First-principles data

Within PET-OMat-S (machine-learned potential), O6RuSr2Ti (P4/mmm, No. 123) (under an applied pressure of 6 GPa) is found to have a cell volume per atom of 11.9 A^3/atom.
Within GGA-PBE, ScInYN3 (P-3m1) (+0.75% biaxial strain in the (0001) plane) is found to have a cell volume per atom of 13.2 A^3/atom.
ordered AlP0.5Sb0.5 (P3m1, No. 156) (under an applied pressure of 3 GPa) was studied in PET-MAD-S 1.6 (machine-learned potential), where its cell volume per atom equals 23.8 A^3/atom.
HfSnSe4 (C2/m) (+1.2% biaxial strain in the (100) plane) was studied in PBE+D3(BJ), where its cell volume per atom equals 25.5 A^3/atom.
CNb2O (P-6m2, No. 187) was studied in GGA-PBE, where its cell volume per atom equals 11.4 A^3/atom.
Within rev-vdW-DF2, Hg2Te3Zn (I-4m2, No. 119) is found to have a cell volume per atom of 34.4 A^3/atom.
W3MoGeSi7 (Amm2) (+3% biaxial strain in the (010) plane) was studied in PET-OMat-S (machine-learned potential), where its cell volume per atom equals 14.4 A^3/atom.
When Ag (P63/mmc) is measured, the volume is 17.81 Å³/atom (diffraction). 2H-Ag was studied in GGA-PBE, where its cell volume per atom equals 17.9 A^3/atom.
Within GGA-PBE, ScInN2 (P-6m2) (+1.2% uniaxial strain along [0001]) is found to have a cell volume per atom of 14.4 A^3/atom.
Within GGA-PBEsol, Na6O8VW (P2, No. 3) is found to have a cell volume per atom of 11.6 A^3/atom.
Within AM05, Br2ClCsPb (P4/mmm, No. 123) (biaxial ε∥ = -1%, (110) plane) is found to have a cell volume per atom of 39.0 A^3/atom.
In experiments on CrNiAs (P-62m), the volume is 13.09 Å³/atom (diffraction). Within GGA-PBE, CrNiAs (P-62m) is found to have a cell volume per atom of 13.5 A^3/atom.
Experimentally, In2O3 (R-3c) has a volume of 12.61 Å³/atom (diffraction). Within r²SCAN, corundum-type In2O3 is found to have a cell volume per atom of 12.8 A^3/atom.
When Li8O6Pb (R-3) is measured, the volume is 9.24 Å³/atom (diffraction). Li8O6Pb (R-3, No. 148) was studied in MACE-MPA-0 (machine-learned potential), where its cell volume per atom equals 9.6 A^3/atom.
Measurements on O2Ta (I41/a) at ambient pressure find a volume of 11.31 Å³/atom (diffraction). rutile O2Ta (under an applied pressure of 9 GPa) was studied in MACE-MPA-0 (machine-learned potential), where its cell volume per atom equals 11.6 A^3/atom.
O6STe (R-3, No. 148) (under an applied pressure of 1.5 GPa) was studied in TPSS, where its cell volume per atom equals 9.7 A^3/atom.
In2N7Sc5 (R-3m, No. 166) (biaxial ε∥ = +0.75%, (0001) plane) was studied in PET-OMat-S (machine-learned potential), where its cell volume per atom equals 12.1 A^3/atom.
When unstrained AgCrO2 (R-3m) is measured, the volume is 11.90 Å³/atom (diffraction). Within SevenNet-l3i5 (machine-learned potential), AgCrO2 (C2/m, No. 12) (biaxial ε∥ = -1.5%, (010) plane) is found to have a cell volume per atom of 12.5 A^3/atom.
Within MACE-MPA-0 (machine-learned potential), Hf2NiSi4Zr (Pm, No. 6) is found to have a cell volume per atom of 16.2 A^3/atom.
MgHg5S3Se3 (P3m1) was studied in GGA-PBE, where its cell volume per atom equals 28.2 A^3/atom.
Within SevenNet-l3i5+D3(BJ) (machine-learned potential), O4ScTa (P-4m2, No. 115) is found to have a cell volume per atom of 10.5 A^3/atom.
C4Si (R3m, No. 160) (biaxial ε∥ = -1%, (0001) plane) was studied in GGA-PBE, where its cell volume per atom equals 7.5 A^3/atom.
ordered InSe0.75S0.25 (P3m1, No. 156) (biaxial ε∥ = +2%, (0001) plane) was studied in LDA, where its cell volume per atom equals 28.0 A^3/atom.
Within PBE+U, Al6O15V4 (P1, No. 1) is found to have a cell volume per atom of 13.6 A^3/atom.